First-principles data

In$_3$Al$_5$Cu$_4$Ru$_2$ in C2, monoclinic; PBEsol; D(E) averaged from about 0.4 eV below to about 0.4 eV above E$_F$: 0.360 states/eV per atom
NbTaSSe$_3$ in P$\bar{3}$m1, trigonal, at 8 gigapascals; LDA; D(E) averaged from about 0.4 eV below to about 0.4 eV above E$_F$: 0.675 states/eV per atom
Ti$_6$C$_3$S$_2$ in C2/m, monoclinic, (100) biaxial strain, ε = +2%; r2SCAN; D(E) averaged from about 0.4 eV below to about 0.4 eV above E$_F$: 0.506 states/eV per atom; elastic strain energy: 9.203 meV/atom; average of the two in-plane principal stresses (tension taken as positive): 5.466 GPa
Ni3Ti-type Pt$_3$Ti, (0001) biaxial strain, ε = +2%; r2SCAN-L (remark: doubtful: the average over energy may be far from the value at the Fermi level itself, and can even change the other way); D(E) averaged from about 0.4 eV below to about 0.4 eV above E$_F$: 0.610 states/eV per atom
AlSe$_2$ in Pa$\bar{3}$, cubic; r2SCAN+rVV10; D(E) averaged from about 0.4 eV below to about 0.4 eV above E$_F$: 0.591 states/eV per atom
SnPu$_3$ in P4mm, tetragonal, (100) biaxial strain, ε = +1%; PBEsol; D(E) averaged from about 0.4 eV below to about 0.4 eV above E$_F$: 3.320 states/eV per atom; elastic strain energy: 1.422 meV/atom; average of the two in-plane principal stresses (tension taken as positive): 0.907 GPa
AgZrHf in Immm, orthorhombic; PBEsol; D(E) averaged from about 0.4 eV below to about 0.4 eV above E$_F$: 0.662 states/eV per atom; relative energy vs. P4/mmm ordering: 3.237 meV/atom
MnGeSe$_4$ in P2/m, monoclinic, AFM, alternating (100) planes; LDA; D(E) averaged from about 0.4 eV below to about 0.4 eV above E$_F$: 0.444 states/eV per atom; maximum site-projected spin moment: 2.602 Bohr magnetons
TiWO$_4$ in I4$_1$md, tetragonal, +2.4% equibiaxial strain in (001), other strain components zero; r2SCAN+rVV10 (remark: doubtful: the average over energy may be far from the value at the Fermi level itself, and can even change the other way); D(E) averaged from about 0.4 eV below to about 0.4 eV above E$_F$: 0.516 states/eV per atom
PI$_5$ in P4/nmm, tetragonal, at 2 gigapascals; LDA (remark: doubtful); D(E) averaged from about 0.4 eV below to about 0.4 eV above E$_F$: 0.699 states/eV per atom
Ba3Mg6Pt3Ag2Au in Fmm2, +3% biaxial strain in the (010) plane; OFR2 (remark: doubtful: the average over energy may be far from the value at the Fermi level itself, and can even change the other way); D(E) averaged from about 0.4 eV below to about 0.4 eV above E$_F$: 0.441 states/eV per atom
MoNbO$_5$ in P4/nmm, tetragonal; PBEsol; D(E) averaged from about 0.4 eV below to about 0.4 eV above E$_F$: 0.303 states/eV per atom
CoSr$_2$O$_3$Cl in P4/nmm, tetragonal, spin-polarized, FM; HISS; D(E) averaged from about 0.4 eV below to about 0.4 eV above E$_F$: 0.137 states/eV per atom; spin polarisation near the Fermi level: 52.49 %; maximum site-projected spin moment: 1.870 Bohr magnetons; vs experiment: CoSr2O3Cl (P4/nmm): ordered moment = 2.82 μB (for Co, 3 K, neutron powder diffraction)
Al$_2$GaIn$_5$Sb$_8$ in Cm, monoclinic, (001) biaxial strain, ε = +3%; PBEsol; D(E) averaged from about 0.4 eV below to about 0.4 eV above E$_F$: 0.406 states/eV per atom; average of the two in-plane principal stresses (tension taken as positive): 1.764 GPa
Sn$_6$Ge$_7$Pb$_3$ in Pm, monoclinic, at 1 gigapascals; PBEsol; D(E) averaged from about 0.4 eV below to about 0.4 eV above E$_F$: 0.219 states/eV per atom
Sn$_8$Au$_2$NiCo in Fmmm, orthorhombic; r2SCAN; D(E) averaged from about 0.4 eV below to about 0.4 eV above E$_F$: 0.449 states/eV per atom
NiPd$_5$Fe$_6$ in Immm, orthorhombic; r2SCAN+rVV10; D(E) averaged from about 0.4 eV below to about 0.4 eV above E$_F$: 0.629 states/eV per atom; spin polarisation near the Fermi level: -58.85 %; maximum site-projected spin moment: 3.233 Bohr magnetons
In$_3$Pd$_4$Co in P2/m, monoclinic, (001) biaxial strain, ε = +1.6%; HSE12; D(E) averaged from about 0.4 eV below to about 0.4 eV above E$_F$: 0.247 states/eV per atom; maximum site-projected spin moment: 2.000 Bohr magnetons
HgCu$_2$SiSeTe$_3$ in Cm, monoclinic, Cm chemical order, 50% hetero-pairs; PBEsol; D(E) averaged from about 0.4 eV below to about 0.4 eV above E$_F$: 0.293 states/eV per atom; total energy minus that of the Cm configuration in which 67% of pairs are unlike: 69.35 meV/atom
W3TaS2Se4Te2 in P3m1, P3m1 order with 0% unlike pairs; LDA; D(E) averaged from about 0.4 eV below to about 0.4 eV above E$_F$: 0.266 states/eV per atom
Fe2NiB in I-4, +4.5% uniaxial strain along [100], other dimensions held; r2SCAN; D(E) averaged from about 0.4 eV below to about 0.4 eV above E$_F$: 0.650 states/eV per atom; spin polarisation near the Fermi level: -52.43 %; maximum site-projected spin moment: 2.869 Bohr magnetons; elastic strain energy: 17.75 meV/atom; uniaxial stress (+ tensile, − compressive): 12.08 GPa
SnGe5 in P21/m, +1.5% biaxial strain in the (001) plane, other dimensions held; HSE06; D(E) averaged from about 0.4 eV below to about 0.4 eV above E$_F$: 0.030 states/eV per atom
Cd4Pd6SnPb in C2/m; SOGGA11; D(E) averaged from about 0.4 eV below to about 0.4 eV above E$_F$: 0.388 states/eV per atom
Cu$_9$Pd$_2$Pt in I4/mmm, tetragonal, I4/mmm chemical order, 56% hetero-pairs; PBEsol; D(E) averaged from about 0.4 eV below to about 0.4 eV above E$_F$: 0.405 states/eV per atom; relative energy vs. P4/mmm ordering: -1.555 meV/atom
GaCr in Pm$\bar{3}$m, cubic; WC; D(E) averaged from about 0.4 eV below to about 0.4 eV above E$_F$: 0.915 states/eV per atom; maximum site-projected spin moment: 2.738 Bohr magnetons
Ti3Nb2V2N7 in R3m, at 20 GPa; LDA; D(E) averaged from about 0.4 eV below to about 0.4 eV above E$_F$: 0.539 states/eV per atom
LaSb$_2$ in P4/nmm, tetragonal; r2SCAN; D(E) averaged from about 0.4 eV below to about 0.4 eV above E$_F$: 0.696 states/eV per atom
Pt$_2$VTiSe$_8$ in P2/m, monoclinic; HSE06; D(E) averaged from about 0.4 eV below to about 0.4 eV above E$_F$: 0.241 states/eV per atom; spin polarisation near the Fermi level: 29.04 %; maximum site-projected spin moment: 1.783 Bohr magnetons
Sn$_4$SeS$_5$Te$_2$ in P1, triclinic, lattice fixed to that of Pt$_4$SeS$_5$Te$_2$; r2SCAN+D3(BJ); D(E) averaged from about 0.4 eV below to about 0.4 eV above E$_F$: 0.171 states/eV per atom
Ni$_4$TiHf$_2$Ge$_4$ in Immm, orthorhombic, -0.8% [010] uniaxial strain; HSE06; D(E) averaged from about 0.4 eV below to about 0.4 eV above E$_F$: 0.265 states/eV per atom; elastic strain energy: 0.583 meV/atom; uniaxial stress (+ tensile, − compressive): -1.641 GPa
Sb$_2$As$_2$Te$_3$ in Pm, monoclinic, at 1.5 gigapascals; rev-vdW-DF2; D(E) averaged from about 0.4 eV below to about 0.4 eV above E$_F$: 0.198 states/eV per atom
Ni$_9$Ca$_2$Sr in R$\bar{3}$m, rhombohedral; r2SCAN (remark: doubtful: the average over energy may be far from the value at the Fermi level itself, and can even change the other way); D(E) averaged from about 0.4 eV below to about 0.4 eV above E$_F$: 0.856 states/eV per atom